DFT results

Task: estimate the PET-MAD-S 1.6+D3(BJ) (machine-learned potential) result for orthorhombic GaAl4As5 (Imm2) (+1% uniaxial strain parallel to [001]).
Answer: cell volume per atom 22.6 Å3/atom

Q: What does Stillinger-Weber (force field) give for Zn4SSe2Te (P3m1) (+0.8% biaxial strain in the (0001) plane)?
A: The cell volume per atom is 23.9 Å3/atom.

Task: estimate the SevenNet-0 (machine-learned potential) result for tetragonal Sr2TiNbO6 (P4/mmm).
Answer: cell volume per atom 13.0 Å3/atom

Task: estimate the PET-OMat-S (machine-learned potential) result for cubic LaScIr4 (F-43m).
Answer: cell volume per atom 18.2 Å3/atom

Q: What does GFN1-xTB (tight binding) give for cubic In4As3P (P-43m)?
A: The cell volume per atom is 27.7 Å3/atom.

Q: What does DFT (PBE) give for hexagonal Ag6CSe (P-6m2)?
A: The cell volume per atom is 18.3 Å3/atom.

Q: What does DFT (PBEsol) give for hexagonal LaCu2 (P6/mmm)?
A: The cell volume per atom is 19.8 Å3/atom.
When LaCu2 (P6/mmm) is measured, the volume is 20.76 Å³/atom (diffraction).

Q: What does SevenNet-l3i5 (machine-learned potential) give for tetragonal Pb2ZrNbO6 (P4mm) ((001) biaxial strain, ε = +1.2%)?
A: The cell volume per atom is 14.8 Å3/atom.

Task: estimate the SevenNet-l3i5 (machine-learned potential) result for orthorhombic Ti2PbSnO6 (Pmm2).
Answer: cell volume per atom 20.9 Å3/atom

Task: estimate the DFT (PBE) result for monoclinic TaNbO5 (Pm).
Answer: cell volume per atom 14.0 Å3/atom

Task: estimate the DFT (LDA) result for monoclinic SnGeSeTe (Pm).
Answer: cell volume per atom 25.4 Å3/atom

Task: estimate the MACE-MPA-0 (machine-learned potential) result for MnSiO3 (R3c) (at 2.5 GPa).
Answer: cell volume per atom 9.0 Å3/atom
Measurements on MnSiO3 (P-1) at ambient pressure find a volume of 11.60 Å³/atom (diffraction).

Task: estimate the RPBE result for tetragonal BST50 (P4/mmm) (-2.4% uniaxial strain parallel to [100]).
Answer: cell volume per atom 12.7 Å3/atom

Q: What does MACE-MPA-0 (machine-learned potential) give for Hf2Ti2VN5 (I4/mmm) (-1% biaxial strain in the (001) plane)?
A: The cell volume per atom is 10.3 Å3/atom.

Task: estimate the DFT (PBE) result for cubic Ta3FeAl2C (Fd-3m).
Answer: cell volume per atom 13.9 Å3/atom

Task: estimate the DFT (PBEsol) result for orthorhombic KNa2Cl3 (Immm).
Answer: cell volume per atom 24.7 Å3/atom

Q: What does DFT (r2SCAN) give for rock salt tin selenide (Fm-3m) (+0.75% uniaxial strain parallel to [001])?
A: The cell volume per atom is 27.4 Å3/atom.
When unstrained SnSe (Fm-3m) is measured, the volume is 27.27 Å³/atom (diffraction).

Q: What does DFT (PBEsol) give for NbTiN2 (P-6m2)?
A: The cell volume per atom is 9.9 Å3/atom.

Task: estimate the BLYP+D3(BJ) result for Ga2Al2SbAs3 (Amm2) (+1.5% uniaxial strain along [010]).
Answer: cell volume per atom 24.7 Å3/atom

Q: What does GFN1-xTB (tight binding) give for monoclinic HfTi3O8 (Cm) ((001) biaxial strain, ε = -2.4%)?
A: The cell volume per atom is 10.9 Å3/atom.

Q: What does DFT (PBEsol) give for monoclinic AgBiV2O7 (C2)?
A: The cell volume per atom is 14.9 Å3/atom.

Task: estimate the DFT (r2SCAN) result for hexagonal gallium nitride (P63/mmc).
Answer: cell volume per atom 11.2 Å3/atom
As measured, GaN (P63mc) has a volume of 11.52 Å³/atom (diffraction).

Task: estimate the vdW-DF-cx result for cubic CsNbSe3 (Pm-3m).
Answer: cell volume per atom 27.2 Å3/atom

Q: What does PET-OMat-S (machine-learned potential) give for hexagonal silver oxide (P-3m1)?
A: The cell volume per atom is 14.7 Å3/atom.
When Ag2O (Pn-3m) is measured, the volume is 17.98 Å³/atom (diffraction).

Task: estimate the SevenNet-0+D3(BJ) (machine-learned potential) result for orthorhombic InAlAsSb (Pmm2) ((100) biaxial strain, ε = -0.75%).
Answer: cell volume per atom 28.4 Å3/atom

Q: What does GFN1-xTB (tight binding) give for trigonal GeSi14C (P3m1) (+1.6% uniaxial strain parallel to [11-20]) (remark: doubtful: the cells may differ in a second way, such as a distortion that only some of them made, so their differences needn't come from the stated change)?
A: The cell volume per atom is 20.8 Å3/atom.

Q: What does PW91 give for rutile magnesium fluoride (P42/mnm)?
A: The cell volume per atom is 11.6 Å3/atom.
In the lab, it shows a volume of 10.87 Å³/atom (diffraction).

Task: estimate the MACE-MPA-0 (machine-learned potential) result for rhombohedral Mg2Hg2S3Se (R3m).
Answer: cell volume per atom 26.1 Å3/atom

Task: estimate the SevenNet-l3i5 (machine-learned potential) result for tetragonal sodium disilicate (P4/mmm).
Answer: cell volume per atom 8.9 Å3/atom
As measured, Na2Si2O5 (P21/c) has a volume of 13.09 Å³/atom (diffraction).

Task: estimate the DFT (r2SCAN) result for cubic barium stannate (Pm-3m).
Answer: cell volume per atom 14.1 Å3/atom
As measured, it has a volume of 13.87 Å³/atom (diffraction).

Q: What does MACE-MPA-0+D3(BJ) (machine-learned potential) give for monoclinic zinc metasilicate (C2/m)?
A: The cell volume per atom is 10.4 Å3/atom.
Experimentally, ZnSiO3 (C2/c) has a volume of 11.05 Å³/atom (diffraction).

Task: estimate the DFT (PBEsol) result for orthorhombic Cs2CuNbSe4 (Fddd) (under 1 GPa).
Answer: cell volume per atom 30.8 Å3/atom
Experimentally, Cs2CuNbSe4 (Fddd) at ambient pressure has a volume of 33.39 Å³/atom (293 K, diffraction).